DFT results

TeAsCl (#12) by evGW0@r²SCAN → calculated bandgap 0.95 eV
TaV2Si6 (C222), at 7.5 GPa by LDA+SOC → calculated bandgap 0.00 eV
SrPtH₄ (#71), +3.38% shear strain between [001] and [100] by DFT-LDA → calculated bandgap 1.05 eV
zircon (ZrSiO₄), +1% biaxial strain in the (110) plane by HSE06 hybrid DFT → calculated bandgap 6.45 eV; vs lab value: unstrained ZrSiO4 (I41/amd): band gap = 7.1 eV (estimate from synchrotron-excited luminescence spectra)
W₂Sn₃S₂Se₈ (#156) by HSE06 hybrid DFT → calculated bandgap 0.00 eV
Mg₃Pb₃Se₅Te (#156), on the lattice of Mg3Cd3Se5Te by DFT-LDA → calculated bandgap 0.79 eV
Mo₆IrRh (#200) by r²SCAN+SOC → calculated bandgap 0.00 eV
Rb₂KNbO₄ (#121) by PBE0 → calculated bandgap 5.42 eV
high-temperature tetragonal La₂NiO₄ by r2SCAN meta-GGA → calculated bandgap 1.12 eV; vs lab value: band gap = 4.0 eV (K2NiF4 type)
LaZnSi₂ (#11) by PBEsol+D3(BJ) → calculated bandgap 0.00 eV
Ag₂PdO₂ (#71), +2% biaxial strain in the (010) plane, other dimensions held by WC → calculated bandgap 0.00 eV
Sn₃O₄ (#14) by rVV10 → calculated bandgap 2.06 eV; vs lab value: Sn3O4 (P21/c): band gap = 2.61 eV (nanostructure, diffuse reflectance)
Sr₄P₂ClI (#166) by HSE06 hybrid DFT → calculated bandgap 2.30 eV
SrPbHf₂O₆ (#44), +1.5% biaxial strain in the (100) plane by DFT-LDA → calculated bandgap 3.47 eV
AuCl₃ (#14), -1.5% uniaxial strain along [100] by GW (G0W0 from r²SCAN) → calculated bandgap 3.56 eV
ZrRuCoGa (#131) by OFR2 → calculated bandgap 0.00 eV